Calculated properties

At the revPBE+D3(BJ) level, AlInPSb (No. 25) shows an E<sub>f</sub> of -0.09 eV atom⁻¹. At the PET-MAD-S 1.6 (machine-learned potential) level, Al<sub>2</sub>GaScN<sub>4</sub> (No. 6) (remark: without LO-TO splitting) shows a top zone-centre optical mode of 742 cm⁻¹. According to DFT-LDA, Cr2WMoN4 (P3m1) has a mean density of states in a window of roughly ±0.4 eV centred on E<sub>F</sub> of 0.538 states/eV per atom. According to B3LYP, TiSiO<sub>4</sub> (No. 65) has a calculated band-gap energy of 2.99 eV. At the TPSS level, La2FeAlO6 (P4/mmm) (at 12 GPa) (remark: doubtful) shows a max. atomic spin moment m<sub>s</sub> of 1.364 μ_B. At the DFT-LDA level, MoTa<sub>2</sub>HfC<sub>4</sub> (No. 25) shows a calculated band-gap energy of 0.00 eV. At the DFT (PBE) level, Ba<sub>4</sub>RbSb<sub>3</sub>O (No. 140) (biaxially strained by +1% in the (001) plane) shows a mean atomic volume of 38.5 Å3/atom. According to HSE06+D3(BJ)-ATM, Ti<sub>4</sub>LaCa<sub>2</sub>NaO<sub>12</sub> (No. 111) has a calculated band-gap energy of 3.34 eV. At the PET-OMAD-S (machine-learned potential) level, In<sub>3</sub>P<sub>2</sub>Sb (No. 20) shows an E<sub>f</sub> of -0.13 eV atom⁻¹. According to HSE06 hybrid DFT, Sn2BiTaO6 (Pmm2) (on the lattice of Pb2BiTaO6) has a calculated band-gap energy of 2.44 eV. According to PET-OMat-S (machine-learned potential), RuCoAl2 (I4/mmm) has an E<sub>f</sub> of -0.63 eV atom⁻¹. According to r2SCAN meta-GGA, ordered W<sub>0.75</sub>Mo<sub>0.25</sub>O<sub>3</sub> (No. 107) has a cell parameter a of 7.511 angstrom, a c lattice constant of 7.964 angstrom, a calculated density of 6.206 g/cc, a mean nearest-neighbour (NN) spacing of 1.820 angstrom, a shortest Mo–neighbor distance in the first coordination shell of 1.721 angstrom and a d<sub>max</sub> from Mo to its first coordination shell of 1.895 angstrom. At the HSE06@PBE level, AlIn<sub>2</sub>As<sub>3</sub> (No. 9) (biaxially strained by -1% in the (010) plane) shows a calculated direct band gap of 1.088 eV. At the MACE-MPA-0 (machine-learned potential) level, Hf2ZrNiSi4 (Pm) shows a bulk elastic modulus of 137 GPa. According to MACE-MPA-0 (machine-learned potential), CO<sub>2</sub> (No. 152) has an E<sub>f</sub> of -0.91 eV atom⁻¹. At the DFT (PBE) level, Zn<sub>2</sub>Ca (No. 191) shows a mean atomic volume of 22.0 Å3/atom. At the DFT (PBE) level, CoNi3Si4 (Pm) (+3% shear strain between [100] and [010]) shows a mean density of states in a window of roughly ±0.2 eV centred on E<sub>F</sub> of 0.277 states/eV per atom, a strain energy per atom of 4.516 meV atom⁻¹ and a τ<sub>shear</sub> of 3.978 GPa. According to DFT (PBEsol), Pt3PdZn4 (Pmm2) (+2.25% biaxial strain in the (001) plane) has a d<sub>max</sub> from Pd to its first coordination shell of 2.812 angstrom and a strain perpendicular to the (001) plane of -3.267 %. At the PET-OMAD-S (machine-learned potential) level, GeSi<sub>2</sub> (No. 44) (external pressure of 1 GPa) shows a mean atomic volume of 20.5 Å3/atom. At the PET-OMAD-S (machine-learned potential) level, GaAlP2 (P3m1) shows a mean atomic volume of 20.3 Å3/atom. At the AM05 level, Y3CF5 (P-62m) (remark: doubtful) shows a direction-averaged hole mass m<sub>h</sub> (harmonic mean) of 0.544 m₀. According to DFT (PBE), Al<sub>2</sub>Ga (No. 164) (remark: without LO-TO splitting) has a top zone-centre optical mode of 258 cm⁻¹. According to GW (G0W0 from PBE), argutite (GeO<sub>2</sub>) (external pressure of 12 GPa) has a calculated band-gap energy of 4.81 eV. Measurements on GeO2 (rutile, P42/mnm) at ambient pressure find a band gap of 4.68 eV (10 K, optical absorption). According to HSE06@PBE, Ga<sub>3</sub>AlIn<sub>4</sub>P<sub>6</sub>As<sub>2</sub> (No. 6) (biaxially strained by -1.6% in the (001) plane) has a calculated band-gap energy of 0.86 eV. According to r2SCAN meta-GGA, Al<sub>4</sub>Cu<sub>15</sub> (No. 123) (biaxially strained by +3% in the (001) plane) has a cell parameter a of 3.721 angstrom, a c lattice constant of 17.11 angstrom, a calculated density of 7.439 g/cc, a mean nearest-neighbour (NN) spacing of 2.517 angstrom, a shortest Cu–neighbor distance in the first coordination shell of 2.401 angstrom and a d<sub>max</sub> from Cu to its first coordination shell of 2.631 angstrom. At the PET-OMAD-S (machine-learned potential) level, In2Ga3Al3N8 (Pm) (-0.5% biaxial strain in the (001) plane) shows a mean atomic volume of 11.9 Å3/atom. At the MACE-MPA-0+D3(BJ) (machine-learned potential) level, 1T-HfSe<sub>2</sub> shows a wavenumber of the lowest-lying optical phonon at the Brillouin zone centre (negative if imaginary) of 121.6 cm⁻¹. At the DFT (PBEsol) level, W<sub>2</sub>InCuO<sub>8</sub> (No. 15) (biaxially strained by +1% in the (001) plane) (remark: doubtful) shows a shortest Cu–neighbor distance in the first coordination shell of 2.030 angstrom. According to PET-OMAD-S+D3(BJ) (machine-learned potential), ordered ZnS<sub>0.5</sub>Se<sub>0.5</sub> (No. 160) (uniaxial [1-100] strain of +0.75%) has a mean atomic volume of 20.2 Å3/atom. According to DFT-LDA, GaBSb2 (P3m1) has a stiffness matrix element C33 of 182.2 GPa and a stiffness matrix element C44 of 38.40 GPa. According to r²SCAN+rVV10, SnPdY (No. 216) has a mean atomic volume of 23.9 Å3/atom. At the CHGNet 0.3.0+D3(BJ) (machine-learned potential) level, SrHfO3 (P4/mbm) (+0.75% uniaxial strain along [110]) shows a strain energy per atom of 0.590 meV atom⁻¹ and a uniaxial stress (+ tensile, − compressive) of 1.792 GPa.